Simulation summary

GeSiN2O (Cm), under uniaxial strain of -1.5% in the [100] direction, other dimensions fixed / HSE06@PBE / theoretical bandgap energy: 5.0 eV
AsNbO4 (Pmn21), uniaxially strained by +1.2% along [001] / HSE06@PBE / theoretical bandgap energy: 4.1 eV
rocksalt strontium selenide / GW (G0W0 from PBE) / theoretical bandgap energy: 3.6 eV; vs measured: band gap 3.81 eV (NaCl type, single crystal, 2 K, indirect, X conduction band to Gamma valence band)
wurtzite GaP (P63mc), -0.5% biaxial strain in the (0001) plane / GW (G0W0 from PBE) / theoretical bandgap energy: 2.1 eV; vs measured: GaP (P63mc): band gap 2.19 eV (nanostructure, film, 10 K, photoluminescence excitation)
NiNbSi (P42/mmc) / DFT (PBE) / theoretical bandgap energy: 0.0 eV
ordered Ta0.5Nb0.5C (Ama2) / DFT (PBE) / theoretical bandgap energy: 0.0 eV
rhodium aluminide (RhAl) (P3m1), keeping the RhCo lattice / r2SCAN meta-GGA / theoretical bandgap energy: 0.0 eV
Al5In2P2As5 (R3m), keeping the Ga2Al5P2As5 lattice / LAK / theoretical bandgap energy: 1.2 eV
NbTa2N3 (P-6), -2% (10-10) biaxial strain / DFT (PBE) / theoretical bandgap energy: 0.0 eV
Cu2WS2Se2 (Fmm2), +0.8% uniaxial strain along [010] / DFT (PBEsol) / theoretical bandgap energy: 1.1 eV
Co3TiHfGeSi3 (Pm), [010]–[001] shear strain: +6.75% / DFT (PBE) / theoretical bandgap energy: 0.0 eV
ordered Ge0.5Sn0.5O2 (Cmmm), keeping the GeTiO4 lattice / DFT (PBE) / theoretical bandgap energy: 1.7 eV
Zr2GeSiO8 (Pm) / SCAN / theoretical bandgap energy: 2.9 eV
HfSi5C4Ge2 (Pmm2), (100) in-plane biaxial strain of +1.6%, no out-of-plane cell relaxation / DFT (PBE) / theoretical bandgap energy: 0.0 eV
AuLiS2 (P1) / DFT (PBE) / theoretical bandgap energy: 0.4 eV
Zn5CdO6 (P3m1), keeping the MgZn5O6 lattice / r2SCAN meta-GGA / theoretical bandgap energy: 0.6 eV
AlB2Sb2P (P3m1) / HSEsol / theoretical bandgap energy: 0.0 eV
Sb3As (R-3m), +3% biaxial strain in the (0001) plane, other dimensions held / DFT-LDA / theoretical bandgap energy: 0.0 eV
VTi7 (P-6m2), (0001) in-plane biaxial strain of +2%, no out-of-plane cell relaxation / DFT (PBEsol) / theoretical bandgap energy: 0.0 eV
ordered Mg0.75Zn0.25O (P3m1) / r2SCAN meta-GGA / theoretical bandgap energy: 2.7 eV
TiWSe3Te (P3m1) / vdW-DF / theoretical bandgap energy: 0.0 eV
silica (SiO2) (Ima2), +1.6% (001) biaxial strain / DFT (PBE) / theoretical bandgap energy: 6.5 eV; vs measured: unstrained SiO2 (phase not stated): band gap 9.0 eV (indirect)
Ti2PbSrO6 (P4/mmm) / r2SCAN+rVV10 / theoretical bandgap energy: 2.3 eV; vs measured: Pb0.5Sr0.5TiO3 (alloy): optical gap 3.55 eV (film)
ordered Mg0.6Cd0.4O (I4/mmm), (100) in-plane biaxial strain of +2.4%, no out-of-plane cell relaxation / vdW-DF-cx / theoretical bandgap energy: 0.7 eV
ordered WSe0.5Te1.5 (P-3m1), P-3m1 configuration, 5% heteroatomic pairs / optB88-vdW / theoretical bandgap energy: 0.3 eV
CrWO6, 2D form, keeping the WMoO6 lattice / DFT (PBEsol) (remark: doubtful) / theoretical bandgap energy: 0.7 eV
Sn2HfGeO8 (Cmm2), uniaxially strained by +3% along [100] / HSE06@PBE / theoretical bandgap energy: 3.6 eV
Zn2SnGeO6 (R3), -1.5% uniaxial strain along [0001] / HSE06@PBE / theoretical bandgap energy: 3.3 eV
lead metastannate (PbSnO3) (Amm2) / DFT (PBE) / theoretical bandgap energy: 0.8 eV; vs measured: PbSnO3 (Fd-3m): band gap 2.8 eV (powder, UV-vis diffuse reflectance)
zirconium silicate (ZrSiO4) (P21/c) / HSE06@PBE / theoretical bandgap energy: 4.6 eV; vs measured: ZrSiO4 (amorphous): band gap 6.0 eV
TiHfPb2O6 (R3m) / HSE06 hybrid DFT / theoretical bandgap energy: 4.1 eV
ScLa3C (Pm-3m) / LAK / theoretical bandgap energy: 0.0 eV